SrZn2As2 [#164] / GGA-PBEsol / mean atomic volume: 21.9 Å³ per atom
Na3Li3Cl4I2 [P2/m] / GGA-PBEsol / lattice parameter a: 6.931 Å / lattice constant b: 3.996 Å / unit cell dimension c: 9.692 Å / crystal density: 3.003 g/cc / mean distance to the closest neighbouring atom: 2.721 Å / β angle of the conventional unit cell: 90.39 °
Co3Fe [#12] / GGA-PBEsol / magnetic moment: 1.80 μB/atom
ScSbSe2Te, sheet, +0.5% biaxial strain in its plane / TPSS / calculated E_gap: 0.62 eV
Rb2Cu3S4 [Fmmm] / r²SCAN / crystal density: 3.766 g/cc / mean distance to the closest neighbouring atom: 2.525 Å / lattice parameter a: 6.205 Å / lattice constant b: 9.802 Å / unit cell dimension c: 14.20 Å / average distance from the Cu site to its 4 nearest neighbors: 2.308 Å
cubic lead hafnium oxide / GGA-PBE / mean atomic volume: 14.4 Å³ per atom; vs observed: PbHfO3 (Pbam): volume = 13.97 Å³/atom (diffraction)
ordered Hf0.5Zr0.5S2 [#115] / GGA-PBEsol (remark: without LO-TO splitting) / highest optical phonon frequency at Γ: 381 cm⁻¹
GdLaPd4 [F-43m] / GGA-PBEsol (remark: doubtful) / density of electronic states g(E) within roughly 0.2 eV on either side of the Fermi level: 0.459 states/eV per atom / DOS spin polarization near EF: -28.60 %